Relaxed structures from a DFT study of As on Si's site in Si2ON2 (Cmc21)

They can include metastable forms and reference structures, such as a clean host or a free molecule. Learned potentials proposed many of the starting structures, and made any amorphous part.

A periodic cell (AsN32O16Si31, charge -3), relaxed in r2SCAN with forces of up to 0.20 eV/Å left:
80
Lattice="8.8846 -5.5009 0 -8.8846 -5.5009 0 0 -5.5009 -9.712" pbc="T T T"
Si 3.053 -12.868 -9.706
Si -1.628 -10.238 -9.693
Si 1.567 -10.14 -9.711
Si 7.413 -10.269 -9.611
O -4.53 -12.486 -9.52
O -0.038 -9.915 -9.466
N 6.203 -9.019 -9.129
N -1.963 -11.775 -8.967
N -7.157 -11.618 -9.013
N 2.049 -11.624 -8.979
N -2.589 -9.012 -8.958
N 2.444 -8.842 -8.995
N -1.853 -6.356 -8.977
N -5.744 -8.791 -8.913
O 7.981 -9.948 -7.938
Si 6.22 -9.213 -7.382
Si -1.49 -11.902 -7.312
Si 1.693 -11.789 -7.313
Si -5.821 -9.019 -7.308
Si 2.946 -8.981 -7.343
Si -1.482 -6.182 -7.299
Si 1.551 -6.217 -7.31
O 4.515 -9.201 -7.161
Si -2.811 -9.102 -7.24
O 0.11 -12.108 -7.12
O 0.044 -6.608 -6.836
O -4.329 -9.429 -6.732
N -1.884 -10.401 -6.557
N 2.041 -10.255 -6.564
N -6.866 -10.231 -6.563
N 2.516 -7.48 -6.583
N -2.29 -13.204 -6.538
N 2.587 -13.015 -6.524
N -2.345 -7.625 -6.533
N -2.406 -5.062 -6.303
Si -1.543 -10.237 -4.878
Si 1.633 -10.13 -4.899
Si -2.797 -7.477 -4.89
Si 6.07 -7.509 -4.911
Si -5.962 -7.402 -4.869
Si 2.892 -7.369 -4.909
Si 1.55 -4.627 -4.919
Si -1.662 -4.77 -4.834
O 0.038 -9.9 -4.667
O 4.493 -7.121 -4.724
O -0.059 -4.391 -4.746
O -4.379 -7.169 -4.589
N -1.94 -11.745 -4.134
N 2.021 -11.635 -4.147
N -2.451 -8.998 -4.103
N 6.379 -8.985 -4.067
N -6.464 -8.876 -4.106
N 2.495 -8.86 -4.122
N 1.982 -6.123 -4.113
N -1.898 -6.271 -4.042
Si -7.355 -6.294 -2.503
Si -2.866 -9.153 -2.428
Si 2.814 -9.049 -2.414
Si -1.567 -6.394 -2.392
Si 7.287 -6.383 -2.447
Si 1.601 -6.299 -2.43
Si -2.905 -3.639 -2.419
Si 2.835 -3.525 -2.444
O -0.015 -12.247 -2.326
O -4.478 -9.378 -2.258
O 4.391 -9.445 -2.212
O 0.028 -6.655 -2.156
N 1.761 -10.263 -1.812
N -1.989 -10.41 -1.679
N 6.432 -7.669 -1.686
N -2.517 -7.62 -1.688
N -6.416 -7.505 -1.712
N 2.533 -7.523 -1.673
N -1.993 -4.89 -1.653
N 1.91 -4.766 -1.685
As 0.929 -9.953 -0.109
Si -2.977 -7.479 -0.028
O 4.571 -6.757 -0.016
Si -2.853 -1.96 -0.021
Si 2.754 -1.791 -0.029
